{"compound": "LaMnSi2", "space_group": "Cmcm", "system": "-2% biaxial strain in the (100) plane", "expt.": "unstrained LaMnSi2 (Cmcm): volume 18.86 Å³/atom (293 K, diffraction)", "method": "GGA-PBEsol", "atomic volume [Å3/atom]": 17.6}
{"compound": "indium mononitride (InN)", "system": "-3.6% biaxial strain in the (11-20) plane", "expt.": "unstrained InN (P63mc): volume 15.39 Å³/atom (diffraction)", "method": "GFN1-xTB (tight binding)", "atomic volume [Å3/atom]": 16.7}
{"compound": "ordered NiGe0.25Si0.75", "space_group": "Pm", "system": "+1.2% biaxial strain in the (010) plane", "method": "GGA-PBE", "atomic volume [Å3/atom]": 12.7}
{"compound": "V2H", "space_group": "C2/m", "system": "+3% biaxial strain in the (001) plane", "method": "GGA-PBE", "atomic volume [Å3/atom]": 10.0}
{"compound": "nickel monoaluminide (NiAl)", "space_group": "R-3m", "system": "+1.5% biaxial strain in the (0001) plane", "expt.": "unstrained NiAl (Pm-3m): volume 11.96 Å³/atom (diffraction)", "method": "GGA-PBEsol", "atomic volume [Å3/atom]": 12.5}
{"compound": "ordered Ge0.1Si0.9", "space_group": "R3m", "system": "+1.6% uniaxial strain along [0001]", "method": "GGA-PBEsol", "atomic volume [Å3/atom]": 20.5}
{"compound": "PbTaGe2", "space_group": "Pmm2", "method": "GGA-PBEsol", "atomic volume [Å3/atom]": 25.1}
{"compound": "Hf2ZrTiO8", "space_group": "C222", "method": "PET-MAD-S 1.6+D3(BJ) (machine-learned potential)", "atomic volume [Å3/atom]": 13.4}